First-principles data

crystal  symmetry  system  method  calculated VBM–CBM gap [eV]  experimental value
berlinite (AlPO4)  P3121  -  DFT-PBEsol  5.66  AlPO4 (phase not stated): optical gap = 8.1 eV
ordered Hf₀.₂₅Ti₀.₇₅O₂  #71  -  DFT-HSE06  3.54  -
NbTaNa₂O₆  #146  +0.5% uniaxial strain along [0001]  HSE06@PBE  4.58  -
Sn₂Cu₃Ni₃  #6  at 10 GPa  DFT-PBE  0.00  -
GaInSSe  #156  +3.6% biaxial strain in the (0001) plane, other dimensions held  HSE06@PBE  0.28  -
HgCs₂F₄  #139  -  GLLB-SC  4.32  -
ordered Hf₀.₂₅Zr₀.₇₅O₂  #21  +3% biaxial strain in the (100) plane  HSE06@PBE  6.04  -
Ge2VBiS5  P3m1  at 6 GPa  DFT (LDA)  0.00  -
Ga2SeS  P-6m2  -  GW (G0W0@PBE)  2.05  -
Ti₂C  #227  +3% biaxial strain in the (001) plane, other dimensions held  DFT-r2SCAN  0.00  -
Ga₄TeSe₂S  #156  P3m1 order with 12% unlike pairs  HSE06@PBE  1.05  -
ZnMg₂CdS₃Se  #8  +1.2% biaxial strain in the (001) plane  PBE0@PBE  3.67  -
PbAs2S4  Pnma  -2.25% uniaxial strain along [001], other dimensions held  HSE06@PBE  1.32  -
Pb₂MgS₂Se  #44  +0.5% biaxial strain in the (100) plane  DFT-PBEsol  0.63  -
TiSc₂PbO₆  #155  -  DFT (LDA)  1.39  -
Ca2AuN  Fm-3m  at 10 GPa  HSE06@PBE  0.91  -
NbW₃S₈  #187  -  DFT-r2SCAN  0.00  -
ordered W₀.₅Mo₀.₅O₃  #103  at 2.5 GPa  HSE06@PBE  2.51  -
Cd₄Mg₃O₇  #160  -  PBE+D3  0.00  -
GaInS₃  #148  +1.5% uniaxial strain along [0001]  r²SCAN+D3(BJ)  1.02  unstrained GaInS3 (P61): band gap = 2.73 eV (imaging spectroscopic ellipsometry)
Ti₄CN₃  #65  +2% biaxial strain in the (001) plane, other dimensions held  DFT (LDA)  0.00  -
InAlSb2  P-4m2  -  GW (G0W0@PBE)  1.10  -
Sn₄Ta₃Zr₃  #38  -  rev-vdW-DF2  0.00  -
wurtzite GaN  #186  +3% biaxial strain in the (0001) plane  GW (G0W0@PBE)  2.04  unstrained GaN (wurtzite, P63mc): band gap = 3.45 eV (298 K)
Na₄SbTaAs₄  #23  -  HSEsol  1.71  -
ordered WS₀.₅Se₁.₅  #187  -  HSEsol  0.96  -
GaTlS₂  -  sheet  HSE06@PBE  2.14  -
InLiPCl  #160  -  HSE06@PBE  1.65  -
willemite-II Si₃N₄  -  -2.4% biaxial strain in the (111) plane  PBE0@PBE  6.17  unstrained Si3N4 (amorphous): band gap = 5.0 eV (approximate value)
MoSeTe  #156  +1.5% biaxial strain in the (0001) plane, other dimensions held  PBE+D3(BJ)  0.41  -
Al₂Ga₃InN₆  #8  +2% biaxial strain in the (001) plane, other dimensions held  DFT-PBE  1.48  -
WO₃  #221  -1.5% uniaxial strain along [001]  HSE06@PBE  2.14  WO3 (P21/c): band gap = 2.7 eV (n-type)